Computed values

orthorhombic ordered As2S2Te0.5Se0.5 in Imm2, uniaxial strain ∥ [100]: +1.5% / rev-vdW-DF2 / strain-induced change in total energy 1.236 meV/atom / tension-positive uniaxial stress 1.010 GPa
orthorhombic B4GeLi in Pmmm / PBE / DOS near EF (about ±0.2 eV) 0.245 states/eV per atom
tetragonal ordered Na0.5Li0.5FeBi in P4mm / PBEsol / magnetic moment per atom 0.8 μB/atom
orthorhombic ordered ZnSe0.8Te0.2 in Imm2 / PET-OMAD-S (machine-learned potential) / wavenumber of the lowest-lying optical phonon at the Brillouin zone centre (negative if imaginary) 46.20 1/cm
Re2RuB2 in P4/mbm / r2SCAN+rVV10 / DOS near EF (about ±0.2 eV) 0.557 states/eV per atom
monoclinic LiO8 in C2/m, biaxially strained by -1% in the (001) plane / PBE+D3(BJ) / DOS near EF (about ±0.2 eV) 0.333 states/eV per atom / strain-induced change in total energy 1.071 meV/atom / ⟨σ∥⟩ (tension positive) -1.063 GPa
trigonal AgIn2NiPd in P3m1, biaxially strained by +1.5% in the (0001) plane / PBEsol / DOS near EF (about ±0.2 eV) 0.515 states/eV per atom / strain-induced change in total energy 5.067 meV/atom / ⟨σ∥⟩ (tension positive) 3.108 GPa
MgY2NiLi in Cmmm / PET-OMat-S (machine-learned potential) / modulus of rigidity (Hill average) 16.73 GPa / Young's modulus (Voigt–Reuss–Hill average) 43.68 GPa / Poisson's ratio (Voigt–Reuss–Hill average) 0.306 / polycrystalline longitudinal sound velocity 3.942 km s⁻¹ / aggregate shear-wave velocity VS 2.085 km s⁻¹ / Debye characteristic temperature from elastic data 243.6 K
monoclinic Co6NiPd in Pm, biaxially strained by -4.5% in the (001) plane / PBEsol / DOS near EF (about ±0.2 eV) 1.063 states/eV per atom / DOS spin polarization near EF -69.35 % / maximum atom-resolved spin moment 1.628 μB / ⟨σ∥⟩ (tension positive) -29.22 GPa
orthorhombic ordered Ge0.5Si0.5O2 in C2221, shear strain of +2.4% between the [010] and [100] directions / PBE / mean NN distance 1.666 angstrom
rhombohedral AgAl2Cu2 in R-3m / EAM (force field) / volume 15 Å³/atom
MnZn4S5 in P3m1, +4.5% shear strain between [0001] and [1-100] / PBE / maximum atom-resolved spin moment 4.198 μB / strain-induced change in total energy 3.025 meV/atom / shear stress σs 1.053 GPa
Sn2S2TeSe in P3m1 / PBE+D3(BJ) / E_form -0.3 eV atom⁻¹
CsCNS in Pnma, +3.6% shear strain between [010] and [001] / HSE06@PBE / theoretical direct band gap 5.350 eV
orthorhombic O8Ta3W in Cmmm / MACE-MPA-0 (machine-learned potential) (remark: doubtful: it relaxed to a cell whose proportions differ from the given one's by over 8%) / wavenumber of the lowest-lying optical phonon at the Brillouin zone centre (negative if imaginary) 45.67 1/cm
monoclinic AlAs2Ga2P in Pm / MACE-MPA-0 (machine-learned potential) / wavenumber of the lowest-lying optical phonon at the Brillouin zone centre (negative if imaginary) 64.38 1/cm
orthorhombic ordered Ge0.25Si0.75O2 in Pmmm, external pressure of 10 GPa / HSE06@PBE / theoretical direct band gap 6.490 eV
hexagonal Cr2SbTe in P-6m2, biaxially strained by -1.2% in the (0001) plane / r2SCAN+rVV10 / volume 22 Å³/atom
tetragonal Al2Ni in I4/mmm, biaxially strained by +1% in the (001) plane / r2SCAN / DOS near EF (about ±0.2 eV) 0.247 states/eV per atom / Fermi-surface average of vF 8.224 10⁵ m/s
FeB-type titanium monoboride / PET-OMAD-S (machine-learned potential) / volume 10 Å³/atom; vs measured: volume 10.67 Å³/atom (diffraction)
O4Sn3Zn, nanosheet / PBEsol / theoretical direct band gap 2.693 eV
cubic ordered Hf0.5Zr0.5H2 in Fd-3m / PBE / DOS near EF (about ±0.4 eV) 0.348 states/eV per atom
Cs2NaInCl6 in Fm-3m / PBEsol / cell parameter a 10.48 angstrom / mass density 3.555 g/cm3 / mean NN distance 2.773 angstrom; vs measured: a = 10.53 Å (cubic double perovskite, 300 K, powder X-ray diffraction refinement)
rhombohedral trinickel diselenide in R32, biaxially strained by -0.5% in the (0001) plane / LDA / DOS near EF (about ±0.2 eV) 0.412 states/eV per atom / strain-induced change in total energy 0.573 meV/atom / ⟨σ∥⟩ (tension positive) -1.509 GPa
tetragonal FeMnTi2 in P4/mmm / SevenNet-l3i5 (machine-learned potential) / elastic constant C44 39.11 GPa / Poisson's ratio (Voigt–Reuss–Hill average) 0.393 / polycrystalline longitudinal sound velocity 6.723 km s⁻¹ / aggregate shear-wave velocity VS 2.819 km s⁻¹ / Debye characteristic temperature from elastic data 402.9 K
tetragonal niobium(V) oxide in I4/mmm / PBE0@PBE / theoretical direct band gap 3.570 eV; vs measured: Nb2O5 (orthorhombic, Pbam): band gap 3.5 eV
Ca2ZrTiO6 in P4/mmm / MACE-MPA-0 (machine-learned potential) / wavenumber of the lowest-lying optical phonon at the Brillouin zone centre (negative if imaginary) -232.1 1/cm
trigonal HfMo2N3 in P-3m1 / PBE / volume 11 Å³/atom
cubic BiHgMg in F-43m / PBEsol+SOC / wavenumber of the lowest-lying optical phonon at the Brillouin zone centre (negative if imaginary) 83.38 1/cm
MgZn5O6 in R3 / MACE-MPA-0+D3(BJ) (machine-learned potential) / bulk modulus B0 138 GPa
beta-silicon nitride in P63/m, [0001] axis strained by -1.5%, remaining dimensions unchanged / GFN1-xTB (tight binding) / direction-averaged hole mass mh (harmonic mean) 1.721 mₑ / strain-induced change in total energy 3.072 meV/atom / tension-positive uniaxial stress -5.874 GPa
tetragonal ordered Ga0.25Al0.75N in P-4m2, external pressure of 5 GPa / PBEsol / static k value 9